r2SCAN+U gives Cu5MnSc6O13 (P-6m2) a density of 4.51 g/cm³ and an energy above competing phases of 21 meV/atom.
r²SCAN gives ScGaHfO5 (I4/mmm) a density of 5.80 g/cm³, an energy above competing phases of 186 meV/atom and a cohesive energy of 6.53 eV/atom.
r²SCAN predicts that scheelite scandium vanadate has a bulk modulus of 174 GPa. As measured, ScVO4 (zircon, I41/amd) has a bulk modulus of 178 GPa (300 K, high-pressure powder XRD).
r2SCAN+rVV10 predicts that Ag2HfSiO5 (P21/c) has a formation energy of -2.35 eV/atom.
r2SCAN+rVV10 gives Zr<sub>3</sub>Se<sub>5</sub> (P-1) a density of 5.75 g/cm³, an energy above competing phases of -9 meV/atom, a cohesive energy of 5.53 eV/atom and a states at Fermi level of 0.29 per eV per atom.
r2SCAN+rVV10 predicts that BiB<sub>2</sub>Se<sub>6</sub> (P-1) has a volume of 26.6 Å³/atom.
r²SCAN predicts that Pd<sub>4</sub>Ba<sub>3</sub>Na<sub>2</sub>O<sub>8</sub> (Pm) has a volume of 17.2 Å³/atom.
r²SCAN gives niobium monofluoride (P2<sub>1</sub>/c) a theoretical band gap of 0.00 eV.
r2SCAN+rVV10 gives Tl<sub>2</sub>Sb<sub>2</sub>SeS<sub>3</sub>(001) surface (P-1) a surface energy of 0.24 J/m2.
r2SCAN+rVV10 predicts that Mn<sub>3</sub>MoAs<sub>3</sub> (C2/m) has a volume of 16.1 Å³/atom.
r²SCAN predicts that Sn<sub>2</sub>AgHf (C2) has a formation energy of -0.16 eV/atom.
r2SCAN+U+rVV10 gives FeCsI<sub>3</sub> (C2/c) a formation energy of -1.00 eV/atom.
r2SCAN+U predicts that VBa<sub>2</sub>O<sub>4</sub> (P2<sub>1</sub>/c) has a spin polarisation of a current along its best direction of 0.00 %, a largest altermagnetic splitting of 0.00 eV, a mean altermagnetic splitting of 0.000 eV and a lead of the best altermagnetic order over the best other of -1.3 meV per magnetic atom.
r2SCAN+rVV10 gives Cu2MgSiTe4 (Pc) a density of 5.22 g/cm³, an energy above competing phases of 37 meV/atom and a cohesive energy of 3.42 eV/atom.
r2SCAN with spin-orbit coupling predicts that RbCdInBi2 (P2/m) has a band gap by r2SCAN with spin-orbit coupling of 0.00 eV.
r2SCAN+rVV10 predicts that NdFeTe3 (P4/nmm) has a volume of 28.9 Å³/atom.
the Hubbard-I limit (on PBEsol, with multiplets scaled to measurement) predicts that ScEuCsF7 (Cmcm) has a charge-transfer energy from the filled bands to the 4f shell of 4.75 eV and a valence of the lanthanide in the Hubbard-I limit of 3.
r²SCAN gives CuScGe(100) surface (F-43m) a surface energy of 1.54 J/m2.
HSE predicts that Ti2TcO6 (Pnnm) has a theoretical band gap of 2.39 eV.
derived from DFT (r2SCAN) gives Ti<sub>2</sub>Sc<sub>2</sub>O<sub>7</sub> (C2/m) a band gap of the r2SCAN run from which G0W0 starts of 4.26 eV.
r²SCAN predicts that Al<sub>3</sub>LuO<sub>6</sub> (P4<sub>2</sub>/nmc) has a theoretical least direct gap of 5.96 eV.
r2SCAN+U gives VCu<sub>2</sub>O<sub>3</sub> (Amm2) a volume of 10.8 Å³/atom.
r²SCAN predicts that ZnPdIrRuNiY (Cm) has a formation energy of -0.47 eV/atom.
r2SCAN+U gives Ni<sub>3</sub>ZnO<sub>4</sub> (R-3m) a formation energy of -1.32 eV/atom.
r²SCAN predicts that AlGaMn<sub>4</sub>C<sub>2</sub> (P-6m2) has a shear modulus of 105 GPa and a Young's modulus of 260 GPa.
r2SCAN+U+rVV10 gives Ni2Mo2Cl11 (P-1) a formation energy of -1.08 eV/atom.
r²SCAN predicts that V<sub>2</sub>Ti<sub>2</sub>Sr<sub>3</sub>NaN<sub>8</sub> (P4mm) has a largest atomic moment of 0.42 μB, a magnetisation of 0.00 T and a lead of parallel spins over the best other order of -10 meV per magnetic atom.
r²SCAN predicts that the (10-10) surface of Ca3SiO5 (P63mc) has an ionization energy of 4.78 eV.
r²SCAN gives CoCr<sub>2</sub>P<sub>3</sub>(001) surface (Pnma) a surface energy of 1.56 J/m2.
r²SCAN predicts that Al<sub>3</sub>InO<sub>6</sub> (P-1) has a formation energy of -2.87 eV/atom.
r2SCAN+rVV10 predicts that SiAs<sub>2</sub>S<sub>5</sub> (P2/c) has a formation energy of -0.34 eV/atom.
PBEsol+DMFT at 600 K with a fixed double counting predicts that SnFeNb (F-43m) (double counting: fixed, bands: pbesol, kelvin: 600) has a magnetic ions' share of the states at the poorer edge of the gap by DMFT, taken as 0 if there is no gap or a wide band sets it of 0.00 %.